D022 VAl3, +2% biaxial strain in the (110) plane, other dimensions held by MVS => DOS within ~0.2 eV of EF 0.241 states/eV per atom, ⟨vF⟩ 2.209 10⁵ m/s
Fe3Co4Ni5 (space group Pmm2, #25) by PET-OMat-S (machine-learned potential) => mean atomic volume 11.0 Å^3/atom
InAlSe3 (space group Cmc2_1, #36) by r²SCAN+D3(BJ) => heat of formation -0.84 eV/atom
Ni3N2 (space group R-3c, #167) by PBEsol+DMFT => maximum long-time d-shell magnetic moment in the paramagnetic phase 0.149 μB, largest instantaneous d-shell magnetic moment 1.163 μB, m*/m_band 1.396
La2Pd4Pt2Al (space group C2/m, #12), +3.6% uniaxial strain along [001] by DFT (r2SCAN) => lattice parameter a 9.833 Å, unit-cell parameter b 5.690 Å, lattice parameter c 6.445 Å, D_calc 10.71 g/cm3, average distance from each atom to its closest neighbor 2.639 Å, shortest Pt–neighbor distance in the first coordination shell 2.531 Å
In6AlAs6P (space group R3m, #160), -2% biaxial strain in the (0001) plane by PET-MAD-S 1.6 (machine-learned potential) => mean atomic volume 26.4 Å^3/atom
MgTlO6Br (space group P-31c) by MACE-MPA-0 (machine-learned potential) => GH 40.00 GPa, isotropic Young's modulus in the Voigt–Reuss–Hill (VRH) scheme 105.9 GPa, largest normal-mode wavenumber at the simulation cell's Brillouin-zone center 593.4 cm-1, energy per atom referenced to the P312 atomic arrangement -6.648 meV atom⁻¹, Poisson's ratio (Voigt–Reuss–Hill average) 0.324, longitudinal acoustic velocity (polycrystalline average) 4.995 km/s
Co4Ni3Ga (space group I4/mmm, #139), on the lattice of Pt4Ni3Ga by MS-PBEl => magnetic moment per atom 1.13 Bohr magnetons per atom
Sn2Se3Te (space group P-6m2, #187), on the lattice of Ti2Se3Te by r²SCAN+rVV10 => DOS within ~0.4 eV of EF 0.411 states/eV per atom
Fe3Ga (space group Pm-3n, #223) by DFT (PBEsol) => mean atomic volume 11.6 Å^3/atom; vs experiment: Fe3Ga (Pm-3m): volume = 12.45 Å³/atom (diffraction)
PtAuSb2 (space group P-3m1) by rMS-RPBEl => heat of formation -0.31 eV/atom
TaRh4Al5 (space group P4/mmm, #123) by PET-OMAD-S (machine-learned potential) => elastic stiffness coefficient c44 116.8 GPa, Poisson's ratio (Voigt–Reuss–Hill average) 0.278, longitudinal acoustic velocity (polycrystalline average) 5.954 km/s, S-wave velocity of the polycrystalline material 3.302 km/s, Debye temperature from elastic constants 457.1 K
MnNi2P (space group P4/mmm, #123) by PET-OMat-S (machine-learned potential) => B0 161 GPa
HfFe2Al (space group P4/mmm), P4/mmm order with 33% unlike pairs by DFT (r2SCAN) (remark: doubtful) => degree of spin polarisation around EF -43.02 %
KRbCd2Rh2Cl12 (space group C2) by DFT (r2SCAN) => average nearest-neighbor distance at the 6-coordinate Rh site 2.353 Å
Ir3Ni2Cu (space group P3m1, #156), on the lattice of Co3Ni2Cu by DFT (PBEsol) => average distance from each atom to its closest neighbor 2.405 Å, average nearest-neighbor distance at the 12-coordinate Ir site 2.486 Å
Y8AsP3Sb4 (space group I4/mmm) by PET-OMat-S (machine-learned potential) => B0 68 GPa
Nb3MoAs6 (space group Cm, #8) by r²SCAN+rVV10 => DOS within ~0.2 eV of EF 0.362 states/eV per atom
Co7Al (space group Fm-3m, #225), +0.8% biaxial strain in the (001) plane by EAM (force field) => mean atomic volume 11.8 Å^3/atom
In3AlP3As (space group P3m1, #156), -2.25% biaxial strain in the (0001) plane, other dimensions held by hybrid DFT (HSE06) => CBM effective mass 0.12 m_0
B3N2P (space group Fmm2, #42), at 1 GPa by GFN1-xTB (tight binding) => mean atomic volume 11.1 Å^3/atom
Zr2NiRu (space group Pmc2_1, #26) by DFT (r2SCAN) => DOS within ~0.2 eV of EF 0.522 states/eV per atom
Ru2Al3Ga (space group C2, #5) by vdW-DF3-opt1 => mean atomic volume 13.9 Å^3/atom
Sc4ZrN (space group C2/c) by MACE-MPA-0 (machine-learned potential) => B0 72 GPa